First-principles data

Formula	Space group	System	Method	Remark	Result	experimental value
ordered PbS₀.₅Te₀.₅	R3m	under biaxial strain of +1% in the (0001) plane	r2SCAN meta-GGA	-	strain energy per atom 1.314 meV per atom; mean in-plane stress (negative in compression) 0.707 GPa	-
L21 Co₂FeAl	-	under biaxial strain of +2.4% in the (110) plane	WC	-	μ_orb of the most magnetic element 0.064 μB; strain energy per atom 15.25 meV per atom; mean in-plane stress (negative in compression) 9.049 GPa	-
Bi₂AsSe₂	C2/m	-	rev-vdW-DF2	-	average volume per atom 27.8 Å³ per atom	-
La₃Rh₂NiSn₃	P6̄2m	-	MACE-MPA-0 (machine-learned potential)	-	average volume per atom 22.9 Å³ per atom	-
ScSbSeTe₂	R3m	-	PET-OMat-S+D3(BJ) (machine-learned potential)	-	formation energy from the elements -0.79 eV per atom	-
HfZr₂S₂Te₃Se	P1	Cm chemical order, 44% hetero-pairs	HSE06+D3(BJ)	-	computed band gap Eg 0.00 eV	-
Hf₂CrSi₂	C2/m	-	GGA-PBEsol	-	D_calc 9.777 g cm⁻³; average distance from each atom to its closest neighbor 2.479 Å; lattice parameter along the a axis 10.12 Å; b-axis length 3.729 Å; c lattice constant 9.498 Å; conventional unit-cell parameter β 118.2 degrees	-
PdAg₂Cu₃Sn₆	P3m1	-	PET-OMat-S (machine-learned potential)	-	bulk elastic modulus 66 GPa	-
Ru₂Mn	P3̄m1	-	HSE06 hybrid DFT	not the ground state; doubtful: it includes the strain energy of another functional's geometry	formation energy from the elements 0.30 eV per atom	-
CoNiPt₂	Pmmm	Pmmm chemical order, 50% hetero-pairs	EAM (force field)	-	relative energy taking the Pmmm atomic ordering with 17% unlike-species pairs as zero 0.271 meV per atom	-
MgBi₂O₆	P4₂/mnm	-1.5% [110] uniaxial strain	r2SCAN meta-GGA	-	average lateral strain 0.191 %	-
V₃WCN₂	Imm2	-	BEEF-vdW	doubtful: it includes the strain energy of another functional's geometry	formation energy from the elements -0.59 eV per atom	-
FeCSi	C2/m	-	MACE-MPA-0 (machine-learned potential)	not the ground state; doubtful: it relaxed to a cell whose proportions differ from the given one's by over 8%	lowest zone-centre optic mode frequency (negative when imaginary) 101.6 cm⁻¹	-
Co₃Ni₃Pd₂	Pmmm	-	EAM (force field)	-	lowest zone-centre optic mode frequency (negative when imaginary) 112.2 cm⁻¹	-
NbPt₆Sn	P4/mmm	-	rSCAN	-	electronic density of states near the Fermi level (within about 0.2 eV) 0.604 states/eV per atom	-
LaH₂Br	R3̄m	sheared by +2.25% between the [112̄0] and [0001] axes	HSE06+D3	-	computed band gap Eg 3.19 eV	-
SrCaMo₂O₈	I4̄	-	SCAN	-	median photon energy of the optical transitions 8.017 eV	-
BaSrZn₂Sn₂	P3̄m1	-	r2SCAN meta-GGA	-	formation energy from the elements -0.63 eV per atom	-
Mg₂SnO₄	C2/m	-0.75% [100] uniaxial strain	PET-OMat-S (machine-learned potential)	-	strain energy per atom 0.316 meV per atom; uniaxial stress (tension positive) -1.133 GPa	-
CoNi2In3	P4/mmm	-	GGA-PBEsol	-	average volume per atom 14.8 Å³ per atom	-
URhAl	P6̄2m	+2.25% strain along [0001], no Poisson relaxation	TM	-	magnetization M 0.68 μB per atom	unstrained URhAl (P-62m): saturation moment per atom = 0.35 μB (single crystal, 2 K, SQUID magnetometry)
LaAg3O4	Pm-3n	-	HSE06 hybrid DFT	without LO-TO splitting	maximum zone-center phonon frequency (no LO-TO splitting) 447 cm⁻¹	-
hcp Fe	P63/mmc	+2% uniaxial strain along [1-100]	r2SCAN+rVV10	-	electronic density of states near the Fermi level (within about 0.2 eV) 1.140 states/eV per atom; average Fermi velocity 3.736 10⁵ m/s; strain energy per atom 6.157 meV per atom; uniaxial stress (tension positive) 9.928 GPa	-
La₆Co₂Pt	P3̄1m	-	r2SCAN meta-GGA	-	formation energy from the elements -0.25 eV per atom	-